Simulation summary

Calculations on ZrPt2NiSi4 (space group Pm) (+2.4% strain applied along the [001] axis) with PBE yield a DOS near EF (about ±0.2 eV) of 0.573 states/eV per atom, a strain-induced change in total energy of 2.287 meV/atom and a longitudinal stress in uniaxial tension (+) or compression (−) of 1.656 GPa.
With r2SCAN, we obtain for Ga2B3N3P2 (space group Cm) a volumetric mass density of 4.435 g/cc, a mean distance to the closest neighbouring atom of 1.725 Å, an a-axis lattice constant of 9.870 Å, a lattice parameter b of 3.102 Å, a lattice parameter c of 7.556 Å and a lattice angle β of the conventional cell of 116.8 °.
Calculations on Pd2Co3Si10 (space group R-3m) with r2SCAN yield an atomic volume of 13.7 Å³/atom.
Calculations on ordered Hf0.75Ti0.25O2 (space group C222) with r2SCAN yield a heat of formation of -3.75 eV per atom.
With r2SCAN, we obtain for ordered Si0.5Ge0.5 (space group F-43m) (same cell size and shape as SiSn) (remark: without LO-TO splitting) a highest Γ-point phonon frequency of 319 1/cm. In the lab, Si0.5Ge0.5 (diamond-type random alloy, Fd-3m) shows a highest zone-centre phonon of 490 cm⁻¹ (film, 300 K, Raman scattering).
With MACE-MPA-0 (machine-learned potential), we obtain for ordered AlSb0.25As0.75 (space group P-43m) an atomic volume of 24.7 Å³/atom.
Calculations on ordered CsTa0.5Nb0.5O3 (space group P4/mmm) with LDA yield a calculated bandgap energy of 1.31 eV.
Calculations on BaZrGa6 (space group P4/mmm) with PBEsol yield an atomic volume of 20.2 Å³/atom.
Calculations on ordered Sr3Si0.5Ge0.5O (space group Pmma) (Pmma ordering, 33% unlike pairs) with PBE yield a volumetric mass density of 4.170 g/cc, a mean distance to the closest neighbouring atom of 2.688 Å, an a-axis lattice constant of 7.161 Å, a lattice parameter b of 10.17 Å and a lattice parameter c of 7.201 Å.
Calculations on ordered Cd0.2Hg0.2Zn0.6Te (space group Cm) (+3% strain applied along the [001] axis) with PBE+D4 yield an atomic volume of 31.2 Å³/atom.
With PBEsol, we obtain for Na2CuCl3 (space group P-3m1) a calculated Eg (direct) of 1.654 eV.
Calculations on ordered NiGe0.5Si0.5 (space group Pmn21) (biaxial ε∥ = -2%, (001) plane) with PBEsol yield a largest Ge–ligand distance in the first coordination shell of 2.690 Å and a strain perpendicular to the (001) plane of 2.268 %.